Within PET-OMat-S (machine-learned potential), BiMn$_{4}$Pt$_{4}$Sb$_{3}$ (P$\bar{4}$3m, no. 215) is found to have a formation energy of -0.32 eV/atom.
Within DFT (r2SCAN), Cu$_{3}$RhTi$_{4}$ (P4mm, no. 99) is found to have a formation energy of -0.27 eV/atom.
Within MACE-MPA-0 (machine-learned potential), Ag$_{2}$GePSr (I4mm, no. 107) is found to have an elastic stiffness c44 of 33.67 GPa, a ν (Hill average) of 0.288, a polycrystalline longitudinal sound velocity of 3.940 km/s, a v$_{t}$ (polycrystal) of 2.149 km/s and a θ$_{D}$ from elastic constants of 258.0 K.
AlGaP$_{2}$ (P$\bar{4}$m2, no. 115) (+3% [100] uniaxial strain) was studied in PET-OMat-S (machine-learned potential), where its average κ$_{L}$ at 300 K equals 42.20 W m⁻¹ K⁻¹, its phonon thermal conductivity κ$_{ph}$ in the plane normal to c at 300 K equals 47.08 W m⁻¹ K⁻¹, its phonon thermal conductivity along the c-axis at 300 K equals 32.44 W m⁻¹ K⁻¹ and its isotropic average of the lattice thermal conductivity tensor at 300 K in the absence of isotopic disorder equals 43.31 W m⁻¹ K⁻¹.
Within DFT-PBEsol, Mg$_{7}$S$_{2}$Se$_{3}$Te$_{2}$ (R3m, no. 160) is found to have a formation energy of -1.13 eV/atom.
Within DFT-PBEsol, B3As2Sb (I-4m2) (at 5 GPa) is found to have a theoretical smallest direct gap of 0.763 eV.
Al$_{3}$Hf$_{2}$Rh (R$\bar{3}$m, no. 166) was studied in MACE-MPA-0 (machine-learned potential), where its lowest q = 0 optical phonon frequency ν$_{opt}$ (minus sign if imaginary) equals 78.38 cm^-1.
Within vdW-DF-cx, AlIrTiZn (F$\bar{4}$3m, no. 216) is found to have a theoretical smallest direct gap of 0.960 eV.
Within DFT-PBEsol, CaCl$_{2}$ (Fm$\bar{3}$m, no. 225) is found to have a V/N of 24.2 Å3/atom. Experimentally, CaCl2 (Pnnm) has a volume of 28.09 Å³/atom (diffraction).
Within hybrid DFT (HSE06), InN$_{4}$ScY$_{2}$ (P4mm, no. 99) ((001) in-plane biaxial strain of -2%) is found to have a theoretical smallest direct gap of 1.433 eV.
Ba10CaLa (I4/mmm) (+2% biaxial strain in the (100) plane) was studied in DFT (r2SCAN), where its density of states N(E) averaged over approximately E$_{F}$ ± 0.4 eV equals 1.496 states/eV per atom, its total energy per atom referenced to zero strain equals 3.250 meV atom⁻¹ and its mean in-plane stress σ$_{∥}$ (positive = tensile) equals 0.405 GPa.
Within DFT (LDA), TiPtRu2 (P4/mmm) is found to have a V/N of 13.7 Å3/atom.
As$_{2}$Ga$_{5}$N$_{3}$ (R3m, no. 160) was studied in PET-OMat-S (machine-learned potential), where its V/N equals 16.0 Å3/atom.
CuScSn (P6$_{3}$mc, no. 186) was studied in DFT-PBEsol, where its V/N equals 18.5 Å3/atom.
Within DFT-PBEsol, Be2Si2PBi3 (C2) (remark: without LO-TO splitting) is found to have a highest phonon wavenumber at q = 0 (without LO–TO splitting) of 574 cm^-1.
Cu$_{3}$O$_{2}$Tl (P2, no. 3) (at a pressure of 5 GPa) was studied in PET-MAD-S 1.6 (machine-learned potential) (remark: doubtful: it relaxed to a cell whose proportions differ from the given one's by over 8%), where its V/N equals 14.5 Å3/atom.
Within DD-r2SCANH, FSeY (P6$_{3}$/mmc, no. 194) is found to have a theoretical smallest direct gap of 3.127 eV.
Within AM05, Cu$_{2}$GaO$_{4}$Sc (P$\bar{3}$m1, no. 164) is found to have a m$_{e}$* of 0.46 m₀.
Within DFT (LDA), Na2LaBiTeS3 (Pm) is found to have a V/N of 25.5 Å3/atom.
AlCu$_{2}$InSe$_{4}$ (I$\bar{4}$, no. 82) ((001) in-plane biaxial strain of -0.75%) was studied in DFT (r2SCAN), where its lowest q = 0 optical phonon frequency ν$_{opt}$ (minus sign if imaginary) equals 60.00 cm^-1.
Within DFT-PBEsol, BrF$_{3}$PdRb$_{2}$ (Amm2, no. 38) is found to have a formation energy of -1.94 eV/atom.
Within AM05, LuOPZn (R$\bar{3}$m, no. 166) is found to have a direction-averaged hole mass m$_{h}$ (harmonic mean) of 0.342 m₀.
Co$_{3}$IrNb$_{4}$ (I4/mmm, no. 139) (-4.5% [110] uniaxial strain) was studied in hybrid DFT (HSE06), where its V/N equals 14.2 Å3/atom.
AlRbTe$_{2}$ (C2/c, no. 15) was studied in LC-ωPBE, where its theoretical bandgap energy equals 7.17 eV.
Within DFT (r2SCAN), Br$_{2}$IRb (R$\bar{3}$m, no. 166) is found to have a formation energy of -1.19 eV/atom.
SrCuPb (I41md) was studied in PET-MAD-S 1.6 (machine-learned potential), where its V/N equals 27.9 Å3/atom.
LaNbO$_{6}$PbZn (R3, no. 146) was studied in DFT (r2SCAN), where its v$_{t}$ (polycrystal) equals 2.531 km/s and its θ$_{D}$ from elastic constants equals 358.2 K.
CSi (Imm2, no. 44) ((100) in-plane biaxial strain of -0.8%) was studied in evGW0@r2SCAN, where its theoretical smallest direct gap equals 2.471 eV. Experimentally, unstrained CSi (3C, F-43m) has a smallest direct gap of 6.0 eV (298 K).
Within MACE-MPA-0 (machine-learned potential), GaSbSn (P$\bar{3}$m1, no. 164) (+3% [1$\bar{1}$00] uniaxial strain, lateral dimensions fixed) (remark: without LO-TO splitting) is found to have a highest phonon wavenumber at q = 0 (without LO–TO splitting) of 198 cm^-1.
Within DFT (r2SCAN), CdS$_{2}$SeTeZn$_{3}$ (Pmm2, no. 25) (remark: doubtful) is found to have an ε(0) of 9.8.
InO$_{4}$V (Cmcm, no. 63) ((100) in-plane biaxial strain of -1.5%) was studied in DFT-PBEsol, where its lowest q = 0 optical phonon frequency ν$_{opt}$ (minus sign if imaginary) equals 100.1 cm^-1, its mean clamped-ion dielectric constant equals 4.204 and its polarization-averaged long-wavelength refractive index equals 2.050.
Within rVV10, monoclinic Nb4C2SeSTe2 (Cm) (+1.5% biaxial strain in the (100) plane) is found to have a density of states N(E) averaged over approximately E$_{F}$ ± 0.2 eV of 0.210 states/eV per atom, a total energy per atom referenced to zero strain of 6.405 meV atom⁻¹ and a mean in-plane stress σ$_{∥}$ (positive = tensile) of 3.615 GPa.